Simulation summary

* Ca3AsBr3 (Pm-3m): HSE06 hybrid DFT calculated smallest valence-to-conduction band gap at the same k-point 2.548 eV
* InBP₂ (R3m): HSE06 hybrid DFT calculated smallest valence-to-conduction band gap at the same k-point 0.895 eV
* 3R-ScCuO₂: DFT (PBEsol) calculated smallest valence-to-conduction band gap at the same k-point 2.208 eV [measured: optical gap = 3.88 eV (3-layer polytype, powder, UV-vis absorption spectra)]
* ZnO (R3m): MS-B86bl calculated smallest valence-to-conduction band gap at the same k-point 0.885 eV [measured: ZnO (P63mc): band gap = 3.2 eV (300 K)]
* In3AlP3As (Amm2), -1.2% biaxial strain in the (010) plane: r2SCAN+D3(BJ)-ATM calculated smallest valence-to-conduction band gap at the same k-point 1.453 eV
* Fr₂AsIBr₄ (I4mm), constrained to the Fr₂PIBr₄ lattice: r2SCAN+SOC calculated smallest valence-to-conduction band gap at the same k-point 2.746 eV
* Ba₂ZnO₂Br₂ (C2/m), constrained to the Sr₂ZnO₂Br₂ lattice: DD-RSH-CAM calculated smallest valence-to-conduction band gap at the same k-point 7.031 eV
* LiGaSeS (I2₁2₁2₁), +0.75% equibiaxial strain in (001): GLLB-SC calculated smallest valence-to-conduction band gap at the same k-point 4.331 eV